GGA-PBE run on TiTaCo6 [P4/mmm], point defect Mo_Ta, on 1 of 4 sublattice sites (remark: doubtful: it includes the strain energy of another functional's geometry) finished: ΔE_sub = 0.62 eV
GGA-PBE run on ZnSiN2 [R3m], (11-20) surface, 9.2 Å film finished: conduction band minimum below the vacuum level = 4.27 eV
PBEsol+D3(BJ) run on AlOF [Pmmn], 2D sheet, 1L finished: VBM depth below vacuum = 7.99 eV
GGA-PBE run on CuAl3 [C2/m], (010) surface, 5.6 Å film (remark: doubtful: it includes the strain energy of another functional's geometry) finished: surface formation energy = 1.09 J m-2
MACE-MPA-0 (machine-learned potential) run on ordered MgGe0.5Si0.5N2 [P2_1], point defect S_N (site 4 of 4), on 1 of 16 sublattice sites finished: ΔE_sub = 1.64 eV
SevenNet-0 (machine-learned potential) run on Ag3InBi2O6 [C2/m] (remark: doubtful: the cell and its end members may not have kept one structure) finished: mixing energy relative to AgInO2 and AgBiO2 in the R-3m structure = 3.982 meV atom⁻¹
HSE run on Mn3NiF8 [P2/m] finished: theoretical largest eigenvalue gap in the neighborhood of the Fermi level = 4.288 eV, theoretical energy gap between occupied and unoccupied states = 4.288 eV, highest spin moment of any atom = 4.639 μ_B
r²SCAN run on Ba2SrTi3O9 [Cmmm] finished: formation energy from the elements = -3.46 eV atom⁻¹
LDA run on C [R-3m], sheet, 1 layer finished: WF = 4.49 eV; vs expt.: C (graphene monolayer, P63/mmc): work function = 4.4 eV (monolayer, UPS)
revPBE run on ordered Mg0.25Cd0.25Zn0.5S(11-20) [P3m1], film thickness 9.8 Å finished: conduction band minimum below the vacuum level = 3.50 eV
r²SCAN run on K4AgAuBi2 [C2/m] (remark: doubtful: it includes the strain energy of another functional's geometry) finished: mixing energy relative to K2AgBi and K2AuBi in the Cmcm structure = -0.647 meV atom⁻¹
GGA-PBEsol run on ordered Ba0.2Sr0.8O [Immm], neutral point defect V_O (site 3 of 3), 30-atom host supercell, chemical potentials taken from the elemental phases finished: formation energy = 6.45 eV
r²SCAN run on 4H-SiC finished: mean atomic volume = 10.3 Å³ per atom; vs expt.: SiC (R3m): volume = 10.36 Å³/atom (diffraction)
PBE+D3(BJ) run on Cu3Se2 [Cmm2], point defect I_Se (8-fold site), on 1 of 12 sublattice sites finished: near-Fermi-level density of states (DOS, window half-width ≈ 0.4 eV) = 0.452 states/eV per atom
HSE06@PBE run on beta′-MoO3 [P2_1/c], neutral point defect O_i, supercell size: 32 atoms finished: theoretical largest eigenvalue gap in the neighborhood of the Fermi level = 2.856 eV, theoretical energy gap between occupied and unoccupied states = 2.856 eV; vs expt.: undoped MoO3 (Pnma): band gap = 2.9 eV
LDA run on CdZn2S3 [I-4m2] finished: mean atomic volume = 20.6 Å³ per atom
GGA-PBEsol run on Ag3Pb3AuSb [Pmm2], point defect Bi_Sb, on 1 of 4 sublattice sites finished: lattice parameter a = 4.511 Å, b lattice parameter = 9.166 Å, c = 4.578 Å, average distance from the dopant site to its 12 nearest neighbors = 3.521 Å, relative variation of the volume per atom = 0.231 %
GGA-PBEsol run on MgTa2O6 [P42/mnm], (001) surface, 18.4 Å film finished: VBM depth below vacuum = 7.45 eV
GGA-PBEsol run on cubic BaZrO3, point defect N_O, 4.17% N substitution finished: theoretical largest eigenvalue gap in the neighborhood of the Fermi level = 2.431 eV, theoretical energy gap between occupied and unoccupied states = 0.000 eV; vs expt.: undoped BaZrO3 (Pm-3m): band gap = 5.1 eV (powder, UV-vis diffuse reflectance)
GGA-PBE run on CrNb2CN2 [Immm], (001) surface, 18.4 Å film finished: net magnetization = 0.39 Bohr magnetons per atom
GGA-PBE run on GdInN2(11-20) [R-3m], film thickness 7.0 Å finished: mean nearest-neighbor separation = 2.234 Å, film thickness (nucleus to nucleus) = 5.315 Å, shortest interatomic distance = 2.181 Å
GGA-PBEsol run on CdO [Imm2], neutral point defect V_Cd, -1% biaxial strain in the (110) plane, 32-atom supercell (remark: doubtful: the moment doesn't fit the electron count, so bands are partly filled on this k-mesh) finished: total spin moment per cell = 1.733 μ_B, highest spin moment of any atom = 0.209 μ_B
GGA-PBEsol run on NiMoP2 [P63/mmc], neutral Ni interstitial, 32-atom cell finished: maximum host-atom displacement = 0.224 Å
GLLB-SC run on PAsO4 [Pnma], 2D sheet, 1L finished: theoretical VBM–CBM gap = 7.96 eV
MS2 run on TiSiC2 [R3m], point defect P_C (next to 1 Si and 3 Ti), on 1 of 14 sublattice sites (remark: doubtful: it includes the strain energy of another functional's geometry) finished: ΔE_sub = 0.94 eV
RPBE+D3 run on 4H-PbI2, 2D sheet, number of layers: 3 finished: VBM depth below vacuum = 6.10 eV
PBE+D3(BJ) run on CuSnO2 [P4mm], 2D sheet, number of layers: 2 (remark: doubtful) finished: cleaving energy = 0.42 J m-2
GGA-PBE run on LuYIr6B4 [P6/mmm] finished: formation energy from the elements = -0.65 eV atom⁻¹
GGA-PBEsol run on cubic Na3Bi(110), film thickness 8.1 Å finished: surface formation energy = 0.41 J m-2
r2SCAN+D3(BJ) run on ordered GaTe0.5Se0.375S0.125 [P3m1], neutral point defect S_Te (site 3 of 4), supercell size: 48 atoms finished: avg. 1NN radial relaxation around the defect (+ outward, − inward) = -0.133 Å, maximum host-atom displacement = 0.139 Å
r2SCAN+rVV10 run on NbWSe4 [P-6m2], neutral Nb-on-W antisite, 24-atom cell (remark: doubtful) finished: near-Fermi-level density of states (DOS, window half-width ≈ 0.4 eV) = 0.504 states/eV per atom
GGA-PBE run on zinc-blende HfC(110), film thickness 14.3 Å finished: conduction band minimum below the vacuum level = 3.00 eV